Simulation summary

r2SCAN gives HfZrSi (P4/mbm, no. 127) a magnetization M of 0.00 Bohr magnetons per atom.
the RPA on formation and cohesion (on r2SCAN's orbitals) predicts that GeTe (R-3m) has a RPA-calculated E_form of -0.03 eV per atom and a cohesive energy E_coh from ACFDT-RPA of 3.07 eV per atom. Experiment gives GeTe (R3m) a formation enthalpy of -33.5 kJ/mol and a cohesive energy of 589 kJ/mol (heats of formation).
r2SCAN predicts that PdGeS (Pca21, no. 29) has a formation energy from the elements of -0.49 eV per atom.
r2SCAN+rVV10 gives SiTe2 (P63mc, no. 186) a magnetization M of 0.00 Bohr magnetons per atom.
r2SCAN, Reuss's bound at 300 K gives Sc2Ir3Al9 (C2/c, no. 15) a r2SCAN Reuss-averaged bulk modulus at 300 K of 139.3 GPa.
r2SCAN+rVV10 gives Os2TiSn(331) (Fm-3m, no. 225) a surface energy γ of 2.88 J/m^2.
r2SCAN+rVV10 gives CdSe (Pa-3, no. 205) a B0 of 53 GPa. As measured, CdSe (wurtzite, P63mc) has a bulk modulus of 53 GPa.
r2SCAN, at 300 K with vibrations gives rock salt TaC (Fm-3m, no. 225) a mean atomic volume at T = 300 K (r²SCAN, lattice vibrations included) of 11.20 Å³/atom. Experiment gives it a volume of 11.04 Å³/atom (diffraction).
HSE06 predicts that Zn(OH)F (Pnma, no. 62) has a theoretical minimum vertical gap between the valence and conduction bands of 5.13 eV and a ρ_calc of 4.46 g cm⁻³.
r2SCAN+rVV10 gives Li3B13N14 (Pm, no. 6) a ρ_calc of 2.26 g cm⁻³, a formation energy with respect to competing phases of 53 meV per atom and a cohesive energy of 6.40 eV per atom.
r2SCAN+rVV10 predicts that CuMg4O5 (I4/m, no. 87) (face: (0 0 1)) has a mean specific surface energy of the Wulff polyhedron of 1.06 J/m^2, an area fraction of the dominant facet family in the Wulff shape of 70 %, a degree of flatness of the equilibrium particle shape of 1, an equilibrium crystal shape (ECS) elongation of 1.19, an equilibrium morphology sphericity of 0.80 and a formation energy at a particle size of 5 nm of -2.446 eV per atom.
r2SCAN predicts that ZrTi2N3 (Fddd) has a formation energy from the elements of -1.89 eV per atom.
r2SCAN predicts that RbMg4AlV4Si16O48 (P-1, no. 2) has a magnetization M of 0.00 Bohr magnetons per atom.
r2SCAN+rVV10 predicts that ordered LiPd2Ge0.5Si0.5 (P21/m, no. 11) has a formation energy from the elements of -0.63 eV per atom.
r2SCAN predicts that CsCa3O(113) (P4/nmm, no. 129) has a surface energy γ of 0.17 J/m^2.
r2SCAN+rVV10 predicts that AuAlF8 (P21) has a ρ_calc of 5.03 g cm⁻³, a formation energy with respect to competing phases of 10 meV per atom and a cohesive energy of 3.60 eV per atom.